Experimentally, unstrained C7H5NO5 (P-1) has a volume of 10.21 Å³/atom (298 K, diffraction). C7H5NO5 in P-1, no. 2 (+1.6% biaxial strain in the (100) plane) was studied in r²SCAN+D3(BJ), where its volume equals 10 Å³ per atom. Ba2AuCuAs2 in P-6m2 was studied in DFT-PBEsol, where its density of states within about 0.2 eV of the Fermi level equals 0.137 states/eV per atom. Within revTPSS, NaRhS2 (sodium rhodium sulfide) in P-3m1, no. 164 is found to have a volume of 18 Å³ per atom. Within DFT-HSE06, 1T-PdTe2 (+3% biaxial strain in the (10-10) plane, other dimensions held) is found to have a density of states within about 0.2 eV of the Fermi level of 0.364 states/eV per atom, a mean Fermi velocity of 6.271 10⁵ m/s, an energy relative to the unstrained cell of 16.43 meV/atom and a mean in-plane stress, positive in tension of 3.230 GPa. A two-dimensional crystal of NbSnTe4 (niobium tin telluride) was studied in DFT-r2SCAN, where its energy of formation equals -0.2 eV per atom. Hf2Zr2Pt3Au in P1 was studied in HSE03, where its computed band gap equals 0.0 eV. In experiments on MnTe (NiAs type, P63/mmc), the band gap is 1.3 eV (bulk crystal). MnTe (manganese telluride) in P42/mnm, no. 136 was studied in DFT (LDA) (remark: not the ground state), where its computed band gap equals 0.0 eV. Within DFT-PBEsol, Sc4Ir3RhPt4Zn4 in P-43m is found to have a density of states within about 0.4 eV of the Fermi level of 0.371 states/eV per atom. ordered Y3Ru2Zn0.5Cd0.5 in P4/mmm, no. 123 (at 1 GPa) was studied in DFT-PBEsol, where its density of states within about 0.4 eV of the Fermi level equals 0.620 states/eV per atom. Within vdW-DF-cx, UPdAu4 in F-43m is found to have a volume of 19 Å³ per atom. Sr2NiAu intermetallic in P63/mmc, no. 194 was studied in DFT-HSE06, where its computed band gap equals 0.0 eV. U3RuRh2Sn3 intermetallic in P-6, no. 174 (+1.5% biaxial strain in the (0001) plane, other dimensions held) was studied in DFT-r2SCAN (remark: doubtful), where its net moment equals 0.7 μB per atom. Within r²SCAN+D4, alpha-tetrathiafulvalene (C6H4S4) (+0.5% biaxial strain in the (001) plane) is found to have a computed smallest direct gap of 1.456 eV. La2SnBr2 in R-3m (-1% biaxial strain in the (0001) plane) was studied in HSE06+D3, where its computed smallest direct gap equals 0.752 eV, its energy relative to the unstrained cell equals 1.562 meV/atom and its mean in-plane stress, positive in tension equals -0.680 GPa. LaSb (lanthanum antimonide) in P4/mmm, no. 123 was studied in DFT-PBEsol, where its lowest optical phonon at the zone centre (negative if imaginary) equals 88.78 cm⁻¹. Within TM, MgAu2Al in Fm-3m is found to have a volume of 16 Å³ per atom. Ba2AgAuIn intermetallic in Imm2, no. 44 (-1.2% uniaxial strain along [010]) was studied in DFT-PBEsol, where its density of states within about 0.2 eV of the Fermi level equals 0.657 states/eV per atom, its energy relative to the unstrained cell equals 0.556 meV/atom and its uniaxial stress, positive in tension equals -0.458 GPa. Within DFT-PBEsol, delafossite CuLaO2 in R-3m, no. 166 (+1.6% biaxial strain in the (10-10) plane, other dimensions held) (remark: doubtful) is found to have a hole mass (harmonic mean over directions) of 2.014 m_e. SnC in P63mc (+1.6% uniaxial strain along [11-20]) was studied in DFT-r2SCAN, where its hole mass (harmonic mean over directions) equals 0.222 m_e, its energy relative to the unstrained cell equals 2.947 meV/atom and its uniaxial stress, positive in tension equals 3.752 GPa. Tl2NiCl5 (thallium nickel chloride) in I4mm, no. 107 was studied in DFT (LDA) (remark: doubtful: it includes the strain energy of another functional's geometry), where its energy of formation equals -0.9 eV per atom. Within PET-OMat-S (machine-learned potential), B2Al4N5As in P3m1, no. 156 is found to have a volume of 11 Å³ per atom. NiWO4 in P2/c was studied in DFT-PBEsol, where its mean electron mass equals 0.84 electron masses. Within MACE-MPA-0 (machine-learned potential), CrPt2Cd intermetallic in P4/mmm, no. 123 (-2.4% uniaxial strain along [110]) is found to have a volume of 16 Å³ per atom. Sc3CoIn intermetallic in P63/mmc, no. 194 (-1.6% uniaxial strain along [1-100]) was studied in DFT-r2SCAN, where its volume equals 21 Å³ per atom. Within DFT-r2SCAN, BaIn4P2 in C2/m is found to have an energy of formation of -0.3 eV per atom. Within DFT-r2SCAN, Y2FeAu intermetallic in P4/mmm, no. 123 (+1.5% biaxial strain in the (001) plane, other dimensions held) is found to have a density of states within about 0.2 eV of the Fermi level of 0.944 states/eV per atom, a mean Fermi velocity of 3.608 10⁵ m/s, a spin polarisation near the Fermi level of -29.47 % and a largest spin moment on one atom of 2.753 μB. ScAgO2 (scandium silver oxide) in P3m1, no. 156 was studied in MACE-MPA-0 (machine-learned potential), where its volume equals 14 Å³ per atom. Within DFT-PBEsol, MgGa2O4 in Pnma is found to have a hole mass (harmonic mean over directions) of 5.149 m_e. Nb10Mo intermetallic in C2/m, no. 12 (at 2 GPa) was studied in DFT-r2SCAN, where its longest distance from Mo to its first shell of neighbours equals 2.837 Å and its change in volume equals -1.084 %. SnTiN2H2 in P4mm, no. 99 was studied in DFT-PBEsol, where its density of states within about 0.2 eV of the Fermi level equals 0.269 states/eV per atom. Within DFT-PBEsol, Hf2MoTiO8 (hafnium molybdenum titanium oxide) in C222, no. 21 is found to have a net moment of 0.1 μB per atom. Within DFT-r2SCAN, LaTa2Ge2 (lanthanum tantalum germanide) in I4/mmm, no. 139 is found to have a density of states within about 0.2 eV of the Fermi level of 0.298 states/eV per atom.